rhombohedral BaBiO3 (space group R-3, no. 148) by LDA => average volume per atom 16.1 Å3/atom; vs experiment: volume 16.58 Å³/atom (diffraction)
chalcopyrite AgInTe2, [110] axis strained uniaxially by +0.75% by r²SCAN => lowest Γ-point phonon frequency excluding acoustic modes (imaginary reported as negative) 29.09 cm⁻¹
2H-ZnSe, biaxially strained by -1% in the (11-20) plane by Stillinger-Weber (force field) => total energy per atom referenced to zero strain 1.511 meV/atom, average in-plane stress (tensile positive) -1.086 GPa
tetragonal ZnTaN2 (space group I41/amd, no. 141) by HSE => calculated band gap 0.00 eV
tetragonal Ir3Rh (space group P4/mmm, no. 123) by HISS => D(E) averaged from about 0.2 eV below to about 0.2 eV above EF 0.667 states/eV per atom, average vF 7.793 10⁵ m/s
orthorhombic HfGe (space group Pnma, no. 62) by LDA => D(E) averaged from about 0.4 eV below to about 0.4 eV above EF 0.293 states/eV per atom
LaSeO3F (space group P-1) by mBEEF => calculated band gap 4.73 eV
MgGeAs2 (space group I-42d), at 2 GPa by evGW0@r2SCAN => calculated band gap 1.79 eV
trigonal ReFePd (space group P3m1, no. 156) by GGA-PBEsol (remark: not the ground state; doubtful) => θD from elastic constants 420.4 K
monoclinic Rb2NaInI4 (space group P2/m, no. 10) by HSE => calculated smallest valence-to-conduction band gap at the same k-point 3.597 eV
tetragonal Sr2BaCd (space group P4mm, no. 99) by GGA-PBEsol => lowest Γ-point phonon frequency excluding acoustic modes (imaginary reported as negative) 52.05 cm⁻¹
tetragonal RhSn2 (space group I4/mcm, no. 140), biaxially strained by +3% in the (110) plane by WC => lowest Γ-point phonon frequency excluding acoustic modes (imaginary reported as negative) 81.59 cm⁻¹
tetragonal ZrIrNiSi2 (space group I-4m2, no. 119) by SCAN => D(E) averaged from about 0.2 eV below to about 0.2 eV above EF 0.518 states/eV per atom
tetragonal Ca2ZnGa3Al4 (space group P-4m2, no. 115) by GGA-PBEsol => room-temperature resistivity 24.4 micro-ohm cm
monoclinic Sr2ZnO2Br2 (space group C2/m, no. 12), biaxially strained by +1% in the (100) plane by r²SCAN => εs 11.3
rhombohedral Na3MoO3F3 (space group R3, no. 146), biaxially strained by -1.5% in the (0001) plane by r2SCAN+D3(BJ)-ATM => calculated smallest valence-to-conduction band gap at the same k-point 4.641 eV